Computed values

When Lu₂AsBi (No. 166) is calculated with HISS+SOC, the density of states N(E) averaged over approximately E_F ± 0.2 eV is 0.118 states/eV per atom.
We ran PBEsol on RbCdIrBr₆ (No. 149) (remark: doubtful) and found that its hole effective mass m_h* harmonically averaged over directions is 2.355 m_0.
When PbO (No. 62) (-1% equibiaxial strain in (100)) is calculated with rVV10, the elastic strain energy is 0.741 meV/atom and the mean in-plane stress σ_∥ (positive = tensile) is -0.646 GPa.
We ran PBEsol on Ti3HfC3N (Amm2) and found that its lowest zone-centre optic mode frequency (negative when imaginary) is 183.3 cm⁻¹, its electron-phonon coupling constant λ is 0.365 and its mean free path l_e of conduction electrons at 300 K is 9.527 nm.
We ran r2SCAN on ordered Zr₀.₅Ti₀.₅CoCuIn (No. 115) ((110) plane strained biaxially by +1.6%, remaining dimensions unchanged) (remark: without LO-TO splitting) and found that its maximum zone-center phonon frequency (no LO-TO splitting) is 228 cm⁻¹.
We ran rVV10 on BiRhI₆ (No. 5) and found that its lowest zone-centre optic mode frequency (negative when imaginary) is 19.75 cm⁻¹.
We ran SevenNet-l3i5 (machine-learned potential) on ordered Zn₀.₇₅Cd₀.₂₅Te (No. 38) (remark: without LO-TO splitting) and found that its maximum zone-center phonon frequency (no LO-TO splitting) is 177 cm⁻¹.
When LiO (No. 189) (+3% [1-100] uniaxial strain) is calculated with r2SCAN, the V/N is 8.2 Å³ per atom. When unstrained LiO (P63/mmc) is measured, the volume is 8.37 Å³/atom (diffraction).